Si2GeSn (space group R-3m)
functional: r2SCAN+SOC
density of states within about 0.2 eV of the Fermi level: 0.019 states/eV per atom

Zn2InAl2 (space group I4/mmm)
functional: r²SCAN
computed band gap: 0.0 eV

strontium stannate (SrSnO3) (space group R-3c)
functional: GGA-PBEsol
remark: without LO-TO splitting
highest zone-center phonon frequency: 733 cm⁻¹

Sc4Co (space group I4/m), +0.5% biaxial strain in the (100) plane
functional: MACE-MPA-0 (machine-learned potential)
energy relative to the unstrained cell: 0.207 meV/atom
mean in-plane stress, positive in tension: 0.325 GPa

Al3N2P (space group P3m1)
functional: HSE
remark: without LO-TO splitting
highest zone-center phonon frequency: 746 cm⁻¹

CsHS (space group P21/m), on the lattice of RbHS
functional: r²SCAN
remark: without LO-TO splitting
highest zone-center phonon frequency: 2676 cm⁻¹

ZrCdCu (space group P-6m2)
functional: MACE-MPA-0 (machine-learned potential)
lowest optical phonon at the zone centre (negative if imaginary): 49.85 cm⁻¹

W5Nb3 (space group Pm)
functional: HSE
density of states within about 0.2 eV of the Fermi level: 0.699 states/eV per atom

beta-tungsten trioxide (space group Pbcn)
functional: r²SCAN
volume: 13 Å³ per atom
lab value: WO3 (P21/c): volume 13.22 Å³/atom (diffraction)

Al5AsSb4 (space group I-4), at 1 GPa
functional: r²SCAN
volume: 28 Å³ per atom

OsIr3 (space group Cmmm)
functional: HSE
computed band gap: 0.0 eV

Sc4Bi2AsTe (space group Cmmm)
functional: GGA-PBEsol
density of states within about 0.4 eV of the Fermi level: 0.395 states/eV per atom
shear modulus (Hill average): 40.53 GPa
Young's modulus (Hill average): 102.3 GPa
highest zone-centre vibration of the computed cell: 251.9 cm⁻¹
energy of mixing from Sc4Bi3Te and Sc4As3Te in the Cmmm structure: 16.83 meV/atom
Poisson's ratio (Hill average): 0.262

BaAl2Se4 (space group I4/m)
functional: MACE-MPA-0 (machine-learned potential)
elastic constant C44: 5.95 GPa
Poisson's ratio (Hill average): 0.341
longitudinal speed of sound in a polycrystal: 2.826 km/s
transverse speed of sound in a polycrystal: 1.389 km/s
elastic Debye temperature: 150.4 K

thallium hexachloroplatinate (Tl2PtCl6) (space group Fm-3m)
functional: WC
formation energy: -1.0 eV per atom

BaCuAs2 (space group Cmcm), -0.5% biaxial strain in the (001) plane
functional: r²SCAN
density of states within about 0.2 eV of the Fermi level: 0.314 states/eV per atom
energy relative to the unstrained cell: 0.451 meV/atom
mean in-plane stress, positive in tension: -0.576 GPa

NbRuSi (space group I4mm)
functional: PET-OMat-S (machine-learned potential)
formation energy: -0.5 eV per atom

BaSrMgB2S6 (space group Cm), -2% biaxial strain in the (100) plane
functional: HSE
computed band gap: 2.5 eV

Y6In3PN2 (space group C2/m), on the lattice of Sc6In3PN2
functional: r²SCAN
remark: without LO-TO splitting
highest zone-center phonon frequency: 496 cm⁻¹

zirconium tungstate (ZrW2O8) (space group P-3m1)
functional: N12
hole mass (harmonic mean over directions): 4.529 m_e

MoCu2 (space group Fd-3m)
functional: r²SCAN
formation energy: 0.2 eV per atom

HgCu2Bi (space group Pmmn)
functional: PET-OMat-S (machine-learned potential)
volume: 20 Å³ per atom

LiKPdH2 (space group I4mm)
functional: GGA-PBEsol
formation energy: -0.3 eV per atom

Ca3Y2ScPt6 (space group C2)
functional: HSE
volume: 22 Å³ per atom

Mn3Ni (space group Pm-3m)
functional: DFT-LDA
remark: doubtful
formation energy: 0.0 eV per atom